First-principles data

MACE-MPA-0 (machine-learned potential) gives In2B5AlN8 [P3m1] (-2% biaxial strain in the (0001) plane) an energy relative to the unstrained cell of 6.948 meV/atom and a mean in-plane stress, positive in tension of -6.370 GPa.
PET-OMat-S (machine-learned potential) predicts that In2GaNAs2 [Imm2] (+0.8% biaxial strain in the (010) plane) has an energy relative to the unstrained cell of 1.019 meV/atom and a mean in-plane stress, positive in tension of 0.914 GPa.
vdW-DF predicts that fcc Ti has a volume of 17.8 Å³ per atom. When Ti (P63/mmc) is measured, the volume is 17.66 Å³/atom (diffraction).
DFT-PBEsol predicts that ScLuCsCAs [Pmm2, #25] has an energy relative to the P4mm order of -5.092 meV/atom.
PBE+D3 predicts that 1T-SnSe2 (ε_[1-100] = -2%, uniaxial) has a volume of 26.3 Å³ per atom. As measured, unstrained SnSe2 (P-3m1) has a volume of 25.64 Å³/atom (diffraction).
GFN1-xTB (tight binding) gives Ge2Si2C [R3m, #160] (under biaxial strain of -3% in the (0001) plane, other dimensions fixed) a density of states within about 0.2 eV of the Fermi level of 0.198 states/eV per atom, an energy relative to the unstrained cell of 22.81 meV/atom and a mean in-plane stress, positive in tension of -6.906 GPa.
PBE+D3(BJ) gives TaAs2 [I4/mmm, #139] a density of 11.24 g/cm³, a mean distance to the nearest neighbour of 2.761 Å, a lattice constant a of 3.395 Å, a lattice constant c of 8.479 Å and a mean distance from the Ta site to its 8 nearest neighbours of 2.768 Å. In the lab, TaAs2 (NbAs2 type, C2/m) shows a density of 10.34 g/cm³ (X-ray density, X-ray diffraction).
DFT-PBE predicts that TaP [P-6m2] (-1.2% biaxial strain in the (0001) plane) has a volume of 15.7 Å³ per atom.
DFT-PBE predicts that TiZrPb2O6 [Imm2, #44] has a lattice constant a of 5.806 Å, a lattice constant b of 8.098 Å, a lattice constant c of 5.917 Å, a density of 7.753 g/cm³ and a mean distance to the nearest neighbour of 2.039 Å.
DFT-PBEsol predicts that TiMoS4 [P-4m2, #115] has a net moment of 0.30 μB per atom.
DFT-r2SCAN predicts that a 2D sheet of ordered GaTe0.5Se0.5 (both in-plane lattice constants changed by +0.5%) has an energy relative to the unstrained cell of 0.307 meV/atom and a mean in-plane stress, positive in tension of 0.449 N/m.
GFN1-xTB (tight binding) predicts that ordered In0.25Ga0.75N [P3m1, #156] (ε_[0001] = -1%, uniaxial) has an energy relative to the unstrained cell of 0.720 meV/atom and a uniaxial stress, positive in tension of -1.647 GPa.